Calculated properties

Calculations on Ga₅Si (P-62m) with WC yield a DOS near EF (about ±0.2 eV) of 0.422 states/eV per atom.
With PBEsol+D3(BJ), we obtain for Zn₃SSe₂ (Immm) a DOS near EF (about ±0.2 eV) of 0.286 states/eV per atom.
Calculations on cobalt(II) sulfide (CoS) (P6₃/mmc) (at the lattice parameters of TaS) with TPSS yield a DOS near EF (about ±0.2 eV) of 1.605 states/eV per atom, a mean Fermi speed of 1.650 10⁵ m/s, a spin polarization around the Fermi energy of -31.37 % and a maximum local spin moment of 1.490 μB.
With r²SCAN+SOC, we obtain for SrN2 (C2/c) a DOS near EF (about ±0.2 eV) of 0.456 states/eV per atom.
With r2SCAN, we obtain for Y₄CS₃ (I4/mmm) a DOS near EF (about ±0.2 eV) of 0.294 states/eV per atom.
Calculations on LaNi2As2 (I4/mmm) (+1.5% biaxial strain in the (001) plane) with r²SCAN-L yield a DOS near EF (about ±0.2 eV) of 0.465 states/eV per atom.
With r²SCAN+rVV10, we obtain for Ir₃In (I4/mmm) a DOS near EF (about ±0.2 eV) of 0.527 states/eV per atom and a mean Fermi speed of 2.904 10⁵ m/s.
Calculations on epsilon-tantalum nitride (P-62m) ((0001) plane strained biaxially by +0.8%) with r²SCAN+D3(BJ)+SOC yield a DOS near EF (about ±0.2 eV) of 0.088 states/eV per atom, an E(ε) − E(0) of 3.211 meV per atom and a mean in-plane stress (negative in compression) of 5.686 GPa.
In the lab, MnCu4In (P63mc) shows an ordered moment of 4.5 μB (for Mn, at 22 K, by neutron diffraction). With WC, we obtain for MnCu₄In (F-43m) a DOS near EF (about ±0.2 eV) of 0.314 states/eV per atom, a spin polarization around the Fermi energy of 37.19 % and a maximum local spin moment of 3.977 μB.
Calculations on IrCu (P4/nmm) (on the lattice of AgCu) with optB86b-vdW yield a DOS near EF (about ±0.2 eV) of 0.804 states/eV per atom and a mean Fermi speed of 3.026 10⁵ m/s.
Calculations on PbVO₂H (P4/mmm) (at the lattice parameters of BaVO₂H) with AM05 yield a DOS near EF (about ±0.2 eV) of 0.454 states/eV per atom, a spin polarization around the Fermi energy of 48.97 % and a maximum local spin moment of 1.515 μB.
Calculations on AuAsTe₄ (C2/m) with WC yield a DOS near EF (about ±0.2 eV) of 0.498 states/eV per atom.